Simulation summary

compound & space group & system & theory & remark & net magnetization [Bohr magnetons per atom] & measured \\
\hline
L12 Fe$_3$Ni & Pm$\bar{3}$m & - & PBEsol & - & 1.55 & - \\
L12-ordered Fe$_3$Pt & - & - & LDA & - & 1.98 & saturation moment per atom 2.2 μB (Cu3Au (L1_2) type, ordered, extrapolated to 0 K, magnetization) \\
FeNi$_3$O$_4$ & Pm$\bar{3}$m & - & revTPSS & not the ground state & 1.25 & - \\
Mn$_2$Fe$_2$Co & C2/m & (100) surface, t$_{film}$ = 17.2 Å & RPBE & - & 2.00 & - \\
L10 NiFe & P4/mmm & (110) surface, 7.1 Å film & PBE & - & 1.73 & - \\
CrSiS$_3$ & - & free-standing 2D crystal & PBE & not the ground state & 0.60 & - \\
Co$_3$Pd & Imm2 & (100) surface, t$_{film}$ = 3.9 Å & PBE & - & 1.51 & - \\
V$_2$F$_3$Br$_3$ & - & free-standing 2D crystal & r2SCAN & - & 0.50 & - \\
L10 FePt & P4/mmm & - & LDA (VWN) & - & 1.57 & net moment 1.7 μB/atom \\
bcc Fe & Im$\bar{3}$m & - & r2SCAN & - & 2.56 & saturation moment per atom 2.22 μB (magnetization) \\
Co3Ag & Pmmn & (100) surface, 8.2 Å film & LDA (VWN) & - & 1.29 & - \\
FePS$_3$ & C2/m & free-standing 2D crystal, 1 monolayer & rev-vdW-DF2 & - & 0.75 & - \\
RbFeMo$_2$O$_8$ & P$\bar{3}$m1 & (10$\bar{1}$0) surface, t$_{film}$ = 9.7 Å & PBEsol+U & - & 0.42 & - \\
TiCo & Pm$\bar{3}$m & (110) surface, t$_{film}$ = 12.5 Å & LDA & - & 0.00 & - \\
FeNiB$_2$ & - & film with its surfaces parallel to the (010) planes, thickness t ≈ 7 Å (ordered-cell indices), Mn substitution at the outermost Fe sites & PBEsol & - & 0.38 & - \\
antiperovskite Gd$_3$AlC & - & - & LAK & - & 4.24 & - \\